Calculated properties

- α-gallium: DFT (PBEsol) cell volume per atom 19.4 Å^3/atom; vs experimental value: volume = 19.47 Å³/atom (diffraction)
- rock salt thallium bromide in Fm-3m, No. 225, (110)-oriented surface, 18.6-Å-thick slab: PW91 VBM depth below vacuum 5.24 eV